Calculated properties

formula	symmetry	method	result	experimental value
HfNb2Si2	P4/mbm	r2SCAN	reflectance at 450 nm 47 %; reflectance at 550 nm 52 %; reflectance at 633 nm 53 %; reflectance at 650 nm 53 %	-
Y6InSe5	C2/m	r²SCAN+rVV10	interband ε_2 averaged over 800–2500 nm 11	-
ZnAt2O6	P21	r2SCAN	main component V_zz of the EFG tensor at Zn -3.19 ×10²¹ V/m²; asymmetry parameter η of the Zn EFG tensor 0.78; magnitude of C_Q(Zn) 9.42 MHz; frequency of the uppermost Zn NQR line 2.58 MHz	-
YCuSe2	Pnma	r2SCAN	calculated E_gap 1.58 eV	-
Tl6VBr8	Fm-3m	r²SCAN+U+rVV10	V-projected spin moment magnitude from a calculation with spin-orbit coupling 2.62 Bohr magnetons	-
Ba2PtAgZn	P21/m	r2SCAN	NN Pt–Zn separation 2.55 Å; NN Ag–Zn separation 2.66 Å; NN Ba–Pt separation 3.20 Å	-
Y3Pt8Au	R3m	r2SCAN	ΔE_f -1.02 eV per atom	-
YTiSbO6	P-31c	r2SCAN	elastic constant C11 305 GPa; elastic constant C12 142 GPa; elastic constant C13 107 GPa; elastic constant C33 190 GPa; elastic constant C44 81.6 GPa; elastic constant C15 24.1 GPa	-
TmZn12	I4/mmm	r2SCAN	atomic volume 14.9 Å^3/atom	-
Li4PdIrO6	C2	r2SCAN	mean Ir spin magnetic moment including the spin polarization it induces 1 Bohr magnetons	-
BaYAgTe2Se	Cmcm	HSE06	calculated minimum direct band gap 2.00 eV; calculated band-gap energy (incl. SOC) 1.31 eV; calculated smallest same-k valence-to-conduction gap with SOC 1.84 eV	-
S	C2	r²SCAN+rVV10	bulk-to-shear modulus ratio 1.63; longitudinal wave velocity 3.52 km s⁻¹; S-wave velocity V_S 2.05 km s⁻¹; average sound velocity 2.27 km s⁻¹; θ_D 231 K; minimum lattice contribution to the thermal conductivity 0.49 W m-1 K-1	S (Fddd): Debye temperature 174 K (calorimetric, from T-cubed law below 20 K)
Na4ZrMo4O16	I41/a	HSE06	calculated E_gap 5.11 eV	-
ZrIr4Zn2Ge	P4/mmm	r2SCAN	reflectance dip wavelength 530 nm; reflectance at the dip minimum 47 %	-
BaSr2Ga2Si2	Immm	r2SCAN	unscreened plasma frequency 2.35 eV; RMS Fermi velocity 4.70 ×10⁵ m/s; ρλ 42.7 ×10⁻¹⁶ Ω m²; ω_p,min 0.89 eV; plasma frequency along the direction where it is highest 3.19 eV; ρ_0λ along the best axis 23.5 ×10⁻¹⁶ Ω m²	-
CsAgAlF6	Pnma	r2SCAN	atomic volume 15.3 Å^3/atom	volume 15.37 Å³/atom (diffraction)